We ran r2SCAN+D3(BJ) on monoclinic TaNb5C3Te6 [#8] and found that its mean distance d_avg of the 3 nearest atoms from the Te site is 2.821 Å. When InTe (Fm-3m) is measured, the volume is 29.22 Å³/atom (diffraction). When cubic InTe [#225] is calculated with r2SCAN, the average volume per atom is 30.2 Å3/atom. When rhombohedral Mg2Zn5S5Se2 [#160] is calculated with r2SCAN, the theoretical density is 3.862 g cm⁻³, the mean nearest-neighbour distance is 2.365 Å, the a is 3.918 Å, the c-axis length is 67.30 Å and the mean distance d_avg of the 4 nearest atoms from the Mg site is 2.437 Å. When tetragonal HfRhIn5 [#123] is calculated with PBEsol, the bulk elastic modulus is 95 GPa. When tetragonal MnPt6In [#123] is calculated with PBEsol, the average volume per atom is 15.2 Å3/atom. We ran Stillinger-Weber (force field) on monoclinic ordered Cd0.5Zn0.5Se0.75Te0.25 [#5] and found that its average volume per atom is 26.6 Å3/atom. When rhombohedral MgSc2Te4 [#166] is calculated with rev-vdW-DF2, the bulk elastic modulus is 33 GPa. Experiment gives unstrained HfSiO4 (I41/amd) a volume of 10.73 Å³/atom (diffraction). We ran SCAN+rVV10 on HfSiO4 [F-43m] (-2.4% uniaxial strain along [110]) and found that its average volume per atom is 22.4 Å3/atom. Measurements on KMnCl3 (β, Pnma) at ambient pressure find an ordered moment of 3.78 μB (for Mn, spiral magnetic structure). We ran SCAN on cubic KMnCl3 (pressure: 4 GPa) and found that its harmonic mean of the directional hole effective masses is 1.177 m_0 and its highest spin magnetic moment among all atomic sites is 4.306 Bohr magnetons. When orthorhombic Zr3ZnP [#63] (with the lattice vectors of Zr3SiP) is calculated with optB86b-vdW, the average DOS within approximately ±0.2 eV of the Fermi level is 0.937 states/eV per atom. When BaSbO3 [C2/m] (+2.25% uniaxial strain along [001], other dimensions held) is calculated with HSE06 (remark: doubtful), the electron effective mass m* is 0.27 m_0. We ran r2SCAN on TaHfW4 [C2/m] (on the lattice of TaNbW4) and found that its mean nearest-neighbour distance is 2.733 Å and its mean distance d_avg of the 8 nearest atoms from the Hf site is 2.834 Å. When orthorhombic Na2PdSe2 [#36] is calculated with PBEsol, the calculated minimum direct band gap is 1.154 eV. When orthorhombic ordered Ta0.5Nb0.5As [#44] is calculated with HSE06, the ΔE_f is -0.81 eV atom⁻¹. We ran r2SCAN on triclinic Hg2SiTe4 [#1] (remark: doubtful: it includes the strain energy of another functional's geometry) and found that its total energy with respect to the I-4-ordered phase is 52.28 meV atom⁻¹. We ran r2SCAN on ZrMn6GaGe5 [P-6m2] and found that its average DOS within approximately ±0.4 eV of the Fermi level is 0.407 states/eV per atom, its spin polarisation near the Fermi level is -3.83 % and its highest spin magnetic moment among all atomic sites is 2.353 Bohr magnetons.